First-principles data

## cubic Fe8Ni3Si5 [Pm-3m]
PBE results
volume: 10.7 Å³/atom

## orthorhombic Re3B [Cmcm], -1% biaxial strain in the (001) plane
PBEsol results
volume: 12.1 Å³/atom
experiment: unstrained Re3B (Cmcm): volume 12.21 Å³/atom (diffraction)

## tetragonal ordered W0.875Mo0.125 [P-4m2], -3% uniaxial strain along [110]
EAM (force field) results
volume: 16.4 Å³/atom

## tetragonal KIn2CP [P4mm], -1.5% biaxial strain in the (110) plane
MACE-MPA-0 (machine-learned potential) results
volume: 26.3 Å³/atom

## trigonal ordered In0.75Al0.25P [P3m1]
LDA results
volume: 23.6 Å³/atom

## rhombohedral ordered LiTa0.5Nb0.5O3 [R-3], +1.6% biaxial strain in the (0001) plane
SevenNet-l3i5 (machine-learned potential) results
volume: 11.2 Å³/atom

## trigonal MgSiN2 [P3m1]
SevenNet-l3i5 (machine-learned potential) results
volume: 11.2 Å³/atom

## monoclinic Cd6Se5Te [Cm], +1.6% biaxial strain in the (100) plane
LDA results
volume: 28.6 Å³/atom

## Hf2ZrGeO8 [Pmm2]
PBEsol results
volume: 10.7 Å³/atom

## TiN
PET-OMat-S (machine-learned potential) results
volume: 9.6 Å³/atom
experiment: volume 9.51 Å³/atom (diffraction)

## rhombohedral ordered Sc0.6Al0.4N [R-3m], -4.5% biaxial strain in the (0001) plane
AM05 results
volume: 9.3 Å³/atom

## Fe5Co2 [Fmmm], +1.2% biaxial strain in the (001) plane
PET-OMat-S (machine-learned potential) results
volume: 11.6 Å³/atom

## trigonal Bi2InN3 [P-3m1]
PET-MAD-S 1.6 (machine-learned potential) results
volume: 15.2 Å³/atom

## orthorhombic Ga2AlAs3 [Imm2], +2% biaxial strain in the (001) plane
LDA results
volume: 22.7 Å³/atom

## InGaPSb [P3m1], +2% biaxial strain in the (0001) plane
PBE results
volume: 29.2 Å³/atom

## orthorhombic LiBi2 [Cmcm]
PBE results
volume: 28.2 Å³/atom

## monoclinic Cd2V2O7 [C2/m]
PBE results
volume: 14.6 Å³/atom
experiment: Cd2V2O7 (P-1): volume 12.79 Å³/atom (296 K, diffraction)

## zinc-blende LiI
r2SCAN results
volume: 32.9 Å³/atom
experiment: LiI (Fm-3m): volume 27.00 Å³/atom (diffraction)

## rhombohedral ordered Cd0.2Zn0.8S [R3m]
Stillinger-Weber (force field) results
volume: 20.7 Å³/atom

## orthorhombic ordered Ge0.25Si0.75O2 [Fmm2]
r2SCAN results
volume: 18.3 Å³/atom

## tetragonal ordered SrZr0.5Ti0.5O3 [P4/mmm]
r2SCAN results
volume: 13.2 Å³/atom

## hexagonal MgLaTl [P-62m]
PET-OMAD-S (machine-learned potential) results
volume: 27.3 Å³/atom
experiment: volume 28.07 Å³/atom (diffraction)

## monoclinic GeSi2N4 [P21/m], +3% biaxial strain in the (001) plane
PBEsol results
volume: 11.5 Å³/atom

## monoclinic Ta2W2Mo3 [C2/m], -1.6% biaxial strain in the (001) plane
PET-OMat-S (machine-learned potential) results
volume: 16.3 Å³/atom